Compound	Symmetry	System	Functional	Remark	Calculated band gap [eV]	measured
C<sub>5</sub>Ti<sub>3</sub>W<sub>3</sub>	Cm	ε<sub>biax</sub> = +0.8% in the (001) plane	optB88-vdW	-	0.00	-
Pb<sub>4</sub>SSe<sub>3</sub>	Pm-3m	-	hybrid DFT (HSE06)	-	0.81	-
AsI<sub>2</sub>Sr<sub>2</sub>Tl	P-6m2	-	GW (G0W0 from PBEsol)	-	0.88	-
GaInN<sub>2</sub>	R-3m	ε<sub>biax</sub> = -1.2% in the (0001) plane	r²SCAN+rVV10	-	1.18	In0.5Ga0.5N (alloy, wurtzite, P63mc): band gap 1.75 eV (film, 295 K, optical absorption)
WMoO6	P21/m	P21/m order with 33% unlike pairs	hybrid DFT (HSE06)	-	2.41	-
AsGa<sub>4</sub>P<sub>2</sub>Sb	Amm2	in the unit cell of In<sub>4</sub>P<sub>2</sub>AsSb	hybrid DFT (HSE06)	doubtful: the step to a band edge, which was taken from another method's bands, may not hold here	0.00	-
CaLa<sub>2</sub>O<sub>6</sub>Sn	R-3	pressurized to 3 GPa	PBE0@PBE	-	6.98	-
MoSeTe	P-6m2	-	DFT (LDA)	-	0.60	-
Mn<sub>3</sub>O<sub>6</sub>Ti	R3	-	HSEsol	-	1.54	-
alpha-CsCl	Pm-3m	-	GW (G0W0 from PBE)	-	7.55	band gap 8.3 eV
Cr<sub>2</sub>Te<sub>3</sub> (chromium(III) telluride)	R-3	ε_[0001] = +2.4%, uniaxial	hybrid DFT (HSE06)	-	0.00	-
HfTa<sub>4</sub>C<sub>5</sub> (tetratantalum hafnium pentacarbide)	R-3m	-	DFT (PBEsol)	-	0.00	-
GaInS<sub>2</sub>	P-6m2	-	r²SCAN+D3(BJ)	-	1.41	-
SnSe (tin(II) selenide)	-	sheet, +2.4% equibiaxial in-plane strain	HSE06@PBE	-	1.50	-
Mg<sub>5</sub>S<sub>4</sub>Se	I-4m2	-	DFT (PBE)	-	2.99	-
Li3N	P6/mmm	+0.5% uniaxial strain along [0001]	HSE06@PBE	-	2.05	unstrained Li3N (P6/mmm): band gap 2.2 eV (300 K)